| Crystal | Space group | System | experiment | Method | Result |
|---|---|---|---|---|---|
| CaCu4Y | F-43m, no. 216 | - | - | r2SCAN | calculated band gap 0.00 eV |
| Se3Ti2 | R-3m, no. 166 | -1% strain applied along the [11-20] axis | - | HSE06 | calculated band gap 0.00 eV |
| CuFe2Si | Fm-3m, no. 225 | - | - | BEEF-vdW | frequency of the lowest Γ-point optical mode (negative values denote imaginary frequencies) 226.8 cm^-1 |
| Sc4Te3Se | Cmmm | +1.2% uniaxial strain along [100] | - | LDA | density of states within about 0.2 eV of the Fermi energy 0.670 states/eV per atom |
| C4H6N4O3S2 | P-1, no. 2 | - | volume 10.81 Å³/atom (100 K, diffraction) | r2SCAN+D3(BJ) | mean atomic volume 10.5 Å^3/atom |
| FeO6PbTe | P312, no. 149 | - | - | mBEEF | largest local magnetic moment (spin contribution) 1.704 Bohr magnetons |
| chalcopyrite InLiTe2 | - | - | - | rSCAN | hole conductivity effective mass (directional harmonic mean) 0.411 m_e |
| rhodochrosite (CMnO3) | R-3c, no. 167 | -1% strain applied along the [0001] axis | unstrained CMnO3 (R-3c): volume 10.29 Å³/atom (295 K, diffraction) | MACE-MPA-0 (machine-learned potential) | mean atomic volume 10.9 Å^3/atom |
| LiNbO3-type GeO3Zn | - | at 3 GPa | - | HSE06 | volumetric strain -1.288 % |
| GeMg2S4 | Fd-3m, no. 227 | - | - | PBEsol | mean atomic volume 19.3 Å^3/atom |
| Ge2RuV5 | P-4m2, no. 115 | -0.8% strain applied along the [100] axis | - | HSE06 | calculated band gap 0.00 eV |
| LiNaSSe3V2 | C2/m, no. 12 | biaxially strained by +1.5% in the (001) plane | - | evGW0@r2SCAN | calculated minimum direct band gap 1.050 eV |